Calculated properties

Br1 I5 Ti1 Zr1 (Cm, No. 8)
functional: PET-OMat-S (machine-learned potential)
remark: doubtful: it includes the strain energy of another functional's geometry
formation energy: -1.11 eV/atom

Au2 Mg8 Pd1 (Immm, No. 71), In on the Mg site (next to 2 Au, 8 Mg and 2 Pd), 1 in 32
functional: DFT-r2SCAN
density of states within about 0.4 eV of the Fermi level: 0.310 states/eV per atom

Ga2 Se1 Te2 (Cc, No. 9), (010) surface plane, 7.0 Å film
functional: DFT (LDA)
calculated band gap: 0.75 eV
experimental value: bulk Ga2 Se1 Te2 (defect zincblende, vacancies without long-range order, F-43m): band gap = 1.27 eV (optical transmission and reflectance)

Ge2 O8 Si1 Sn1 (Cmmm, No. 65)
functional: rSCAN
calculated widest gap near the Fermi level: 2.582 eV
calculated gap between filled and empty levels: 2.582 eV

Cu1 K1 Si2 (P4/mmm, No. 123)
functional: v2-sregTM
hole mass (harmonic mean over directions): 0.642 m_e

Cl6 Mn1 Rb1 V1 (P312, No. 149), (11-20) surface plane, 9.5 Å film
functional: DFT (LDA)
remark: doubtful: it includes the strain energy of another functional's geometry
surface energy: 0.37 J/m2

Ga2 S1 Te1, Sn on the Ga site (next to 1 Ga and 3 Te) in a sheet, 1 in 18
functional: DFT-HSE06
remark: doubtful
electron affinity: 3.63 eV

titanium monotelluride (TiTe) (Pnma, No. 62), (010) surface plane, 11.0 Å film
functional: DFT-PBEsol
work function: 3.91 eV